First-principles data

When Sc2AlN3 [P-3m1] is calculated with PBE, the V/N is 10 Å3/atom. When rock-salt HgS (under 2 GPa) is calculated with PBEsol+D3(BJ)+SOC, the density of states within about 0.2 eV of the Fermi energy is 0.428 states/eV per atom and the ⟨v_F⟩ is 6.263 10⁵ m/s. We ran PBE on TiNiAl2 [Fm-3m] and found that its density of states within about 0.2 eV of the Fermi energy is 0.981 states/eV per atom, its ⟨v_F⟩ is 2.305 10⁵ m/s and its spin polarization near E_F is 21.28 %. We ran vdW-DF-C09 on AgVP2 [R-3m] and found that its heat of formation is -0.2 eV atom⁻¹. We ran PBE0@PBE on B2 CsI and found that its theoretical E_gap is 5.5 eV. In the lab, CsI (Pm-3m) shows a band gap of 6.2 eV. When Nb2VN3 [P-6m2] is calculated with PET-MAD-S 1.6 (machine-learned potential), the heat of formation is -1.3 eV atom⁻¹. When HgMnS2 [Cm] is calculated with PBE, the unit cell dimension a is 6.970 Å, the b-axis length is 4.091 Å, the c lattice constant is 6.701 Å, the mass density is 5.556 g/cm^3, the average nearest-neighbor distance is 2.436 Å and the angle between the a and c axes of the conventional cell is 90.63 degrees. We ran PBE on Pd3Pt3Si2 [Pmmm] and found that its density of states within about 0.2 eV of the Fermi energy is 0.318 states/eV per atom. We ran PBE on Nb3Mo2CN4 [Amm2] (under biaxial strain of -0.75% in the (001) plane) and found that its unit cell dimension a is 2.833 Å, its b-axis length is 2.917 Å, its c lattice constant is 25.52 Å, its mass density is 8.480 g/cm^3, its average nearest-neighbor distance is 2.201 Å and its smallest first-neighbour distance of molybdenum is 2.190 Å. We ran rev-vdW-DF2 on Pt2Se3Te [P3m1] (-2.4% biaxial strain in the (0001) plane, other dimensions held) and found that its theoretical E_gap is 0.0 eV. We ran PBEsol on Hg2PF [R3m] (under 6 GPa) and found that its density of states within about 0.2 eV of the Fermi energy is 0.153 states/eV per atom. We ran PBE on a sheet of Sb2Se2Te (biaxial in-plane strain ε = -3%) and found that its electron affinity is 4.4 eV. We ran PET-OMat-S (machine-learned potential) on Sn2Ge3S5 [C2/m] and found that its heat of formation is -0.3 eV atom⁻¹. When CdMnTe2 [P4/mmm] is calculated with PBE (remark: not the ground state), the density of states within about 0.2 eV of the Fermi energy is 0.243 states/eV per atom, the ⟨v_F⟩ is 5.655 10⁵ m/s, the spin polarization near E_F is 69.56 % and the max. atomic spin moment m_s is 4.525 μB. We ran PBEsol on Ba3B2N4 [P2_12_12_1] (under biaxial strain of +0.8% in the (001) plane) (remark: doubtful) and found that its m_e* is 2.22 m_e. When ZrPtSe4 [P2/m] (under 1.5 GPa) is calculated with optB88-vdW (remark: doubtful: so small a gap may close between the k-points), the theoretical E_gap is 0.1 eV. When ZrHfSi2 [Pmmm] is calculated with LAK, the density of states within about 0.2 eV of the Fermi energy is 0.390 states/eV per atom and the ⟨v_F⟩ is 4.697 10⁵ m/s. When SiGe [P6_3/mmc] is calculated with AM05 (remark: doubtful), the density of states within about 0.2 eV of the Fermi energy is 0.338 states/eV per atom and the ⟨v_F⟩ is 11.65 10⁵ m/s. When W4SSe6Te [Cm] (under biaxial strain of -0.75% in the (100) plane) is calculated with rev-vdW-DF2, the m_h* (harmonic average over directions) is 1.062 m_e, the strain energy per atom is 1.695 meV/atom and the ⟨σ_∥⟩ (tension positive) is -1.678 GPa. We ran PBE on Ca2RuNbO6 [P4/mmm] and found that its density of states within about 0.2 eV of the Fermi energy is 0.243 states/eV per atom, its spin polarization near E_F is -48.52 % and its max. atomic spin moment m_s is 0.866 μB. We ran PET-OMat-S (machine-learned potential) on Hg2PCl [P3m1] (remark: without LO-TO splitting) and found that its maximum zone-center phonon frequency (no LO-TO splitting) is 283 cm⁻¹. We ran LDA on Mo2Se3Te [P-3m1] (remark: doubtful: it includes the strain energy of another functional's geometry) and found that its heat of formation is -0.6 eV atom⁻¹. We ran LDA on PbTi2SiO8 [P3m1] (under 4 GPa) and found that its m_e* is 0.76 m_e. We ran PBE on Sr2ZrTiO6 [I4/m] (under biaxial strain of -0.75% in the (001) plane) and found that its out-of-plane strain ε_⊥ for the (001) orientation is 0.495 %.